Simulation summary

compound  symmetry  system  functional  remark  result  lab value
YAuTe2  P-3m1  -  B1WC  -  calculated lowest direct bandgap 1.368 eV  -
tetragonal MgSc₄Al₅  No. 123  (001) biaxial strain, ε = +3%  optB86b-vdW  -  electronic DOS in a window of about ±0.2 eV centered on the Fermi energy 0.642 states/eV per atom  -
cubic Y₂Pt₆B  No. 225  with the lattice vectors of Sc₂Pt₆B  WC  -  electronic DOS in a window of about ±0.2 eV centered on the Fermi energy 0.634 states/eV per atom  -
dimorphite (As₄S₃)  -  -  HSE06+D3  doubtful: the cell may not be fully relaxed  average volume per atom 29 Å³ per atom  volume 26.28 Å³/atom (diffraction)